DFT results

Formula, Symmetry, System, Method, Result, experimental value
TiGeC₂, P6₃mc, -0.8% (0001) biaxial strain, LDA, lattice parameter a 3.206 Å; lattice parameter c 10.81 Å; ρ_calc 4.986 g/cc; ⟨d_NN⟩ 1.974 Å; distance from carbon to the closest atom in its first coordination shell 1.957 Å; distance from carbon to the furthest atom in its first coordination sphere 2.045 Å, -
cubic BaFeO₃, -, ferromagnetic (001) planes stacked antiferromagnetically, PBE, lattice parameter a 3.972 Å; ρ_calc 6.390 g/cc; ⟨d_NN⟩ 2.147 Å, "BaFeO3 (cubic perovskite, Pm-3m): a = 3.97 Å (powder); BaFeO3 (perovskite type): density = 6.303 g/cm³ (X-ray cell volume)"
RuIrO₄ (ruthenium iridium oxide), Cmmm, -, r2SCAN, lattice parameter a 6.349 Å; lattice parameter b 6.360 Å; lattice parameter c 3.148 Å; ρ_calc 9.335 g/cc; ⟨d_NN⟩ 1.953 Å; distance from ruthenium to the closest atom in its first coordination shell 1.939 Å, -
TaMoS₃Se, P3̄m1, -, PBE+D3(BJ), lattice parameter a 3.258 Å; lattice parameter c 24.34 Å; ρ_calc 6.710 g/cc; ⟨d_NN⟩ 2.455 Å; distance from sulfur to the closest atom in its first coordination shell 2.424 Å; distance from sulfur to the furthest atom in its first coordination sphere 2.439 Å, -